Computed values

In₂BrI (No. 8), +2% (001) biaxial strain | DFT (LDA) (remark: doubtful: the k-points may have missed a band edge, or a crossing of bands) | mean electron mass: 0.19 m_e
MoWSn₂S₈ (No. 25) | rVV10 | lattice constant a: 3.430 Å | lattice constant b: 11.73 Å | lattice constant c: 6.469 Å | density: 4.934 g/cm³ | mean distance to the nearest neighbour: 2.476 Å | shortest distance from Sn to its first shell of neighbours: 2.695 Å
Al₂FeLa₃O₉ (No. 123), at a pressure of 12 GPa | DFT (r2SCAN) | density of states within about 0.4 eV of the Fermi level: 0.158 states/eV per atom | spin polarisation near the Fermi level: -56.74 %
In5GaSe5S (P3m1) | PBE+D3(BJ) | bulk modulus: 29 GPa
MoWS₄ (No. 187), -2.4% [112̄0] uniaxial strain | PBE0@PBE | calculated band gap: 1.96 eV; vs experiment: unstrained MoWS4 (alloy, P63/mmc): band gap = 1.4 eV (photoluminescence at ambient conditions)
AgNaCl₂ (No. 123) | DFT (PBE) | volume: 22.5 Å³/atom
PZT 50/50 (No. 99) | DFT (PBE) | hole mass (harmonic mean over directions): 0.572 m_e
BiLiO₂ (No. 187) | DFT (LDA) | hole mass (harmonic mean over directions): 0.228 m_e